formula	space group	method	volume [Å³ per atom]	observed
Sr7Cu16VSi8Se32	P1	r²SCANh	23	-
Zr3N	P63/mmc	r²SCAN	18	-
monoclinic ErLiO2	-	r²SCAN	12	volume = 12.66 Å³/atom (diffraction)
titanium indium nitride Ti2In2N	R-3m, #166	r²SCAN	16	-
La2MgRh4Ge3	P-4m2	r²SCAN	19	-
aluminum sulfide AlS	R-3m, #166	r²SCAN+rVV10	22	-
Sc3SiS2	Immm	r²SCAN	19	-
lanthanum magnesium nickel oxide La2MgNiO6	R-3, #148	r²SCAN+U+rVV10	11	-
Hg3TeSe2	Cc, #9	r²SCAN	31	-
Cu8In4Al4PTe15	P1	r²SCAN	28	-
In16ZnGe7Te32	I-4, #82	HSEsol	35	-
yttrium oxide Y2O3	R-3, #148	HSE	15	Y2O3 (Ia-3): volume = 14.87 Å³/atom (diffraction)
half-Heusler SnRhTa	-	r²SCAN+rVV10	19	-
beta-ZrSi	Cmcm, #63	GGA-PBEsol	17	volume = 17.49 Å³/atom (diffraction)
titanium niobium carbide Ti3Nb2C4	C2/m, #12	r²SCAN	12	-
zirconium sulfide Zr2S3	C2/m, #12	r²SCAN+rVV10	20	-
copper ruthenium oxide CuRuO4	I4_1md, #109	r²SCAN	10	-
Ti3ReRh2	P-3m1	r²SCAN	15	-
UMg3Ir4 intermetallic	P4/mmm, #123	r²SCAN	16	-
potassium zinc telluride K2Zn3Te4	Ibam, #72	r²SCAN+rVV10	31	-
Cu3PSe2S2	Pmn2_1, #31	HSE	19	-
millerite (NiS)	-	r²SCAN	14	volume = 13.96 Å³/atom (diffraction)
CdAg2GeS4	Pc, #7	r²SCAN+rVV10	23	-
rubidium tantalum oxide Rb3TaO4	Pnma, #62	r²SCAN	22	-
barium hafnium nitride BaHfN2	P4/nmm, #129	r²SCAN	18	-
PdAuIn2 intermetallic	P-3m1, #164	r²SCAN+rVV10	21	-
Sn2Sb2Te5	P-3m1, #164	r²SCAN	33	-
hafnium germanide HfGe	Cmcm, #63	r²SCAN	18	-
Ca2Sb2O7	Imma, #74	r²SCAN	13	Ca2Sb2O7 (Fd-3m): volume = 12.27 Å³/atom (diffraction)
YPd intermetallic	Cmcm, #63	r²SCAN+rVV10	22	-
FeBe12	I4/mmm	GGA-PBEsol	8	-
lithium titanium vanadium oxide Li3Ti2V3O10	P-1, #2	HSE	10	-